DFT results

Al3 O6 Sc1 (R3, #146) by DFT-LDA => calculated widest gap near the Fermi level 5.092 eV, calculated gap between filled and empty levels 5.092 eV
Janus PtSSe (P3m1, #156), sheet, 4 ML by DFT-LDA (remark: doubtful) => work function 4.65 eV
Cd1 S6 Sn5 (Pm, #6), neutral Sn vacancy defect (site 4 of 5), 24-atom simulation cell, with respect to the elemental phases by rVV10 => formation energy 1.71 eV
SrRuO3 (SRO) (Pnma, #62), (001) surface plane, 8.3-Å-thick slab by DFT (r2SCAN) (remark: doubtful: it includes the strain energy of another functional's geometry) => surface energy 1.35 J/m2
pyrite-type ruthenium ditelluride by DFT (r2SCAN) => volume 22.3 Å³/atom [expt.: volume = 21.75 Å³/atom (diffraction)]
Cd3 S2 Se3 Zn2 (Cm, #8) by DFT (PBE) => lattice constant a 21.55 Å, lattice constant b 4.163 Å, lattice constant c 5.932 Å, density 4.986 g/cm³, mean distance to the nearest neighbour 2.466 Å, β of the conventional cell 105.7 °
Mg1 S1 Se1 Sn1 (R3m, #160), (11-20) surface plane, 3.9-Å-thick slab by DFT-LDA => electron affinity 3.21 eV
Ge2 Sn1 Te3 (Cm, #8), (010) surface plane, 4.2-Å-thick slab by DFT (PBE) => electron affinity 4.00 eV
MgZn4S5 (I-4), (100) surface, 12.8 Å film by PBE0@PBE => calculated smallest direct gap 3.503 eV
beta-tin, (110) surface plane, 10.3-Å-thick slab by DFT-LDA => work function 4.45 eV [expt.: Sn (I41/amd): work function = 4.42 eV]
Ni1 Si2 Ti1 (P4/mmm, #123), substitutional Zr impurity at the Ti site, 1 out of 8 by DFT (PBEsol) => substitution energy 0.31 eV
SrH2 (strontium hydride) (Fm-3m, #225), (110) surface plane, 8.3-Å-thick slab by MS2 => surface energy 0.52 J/m2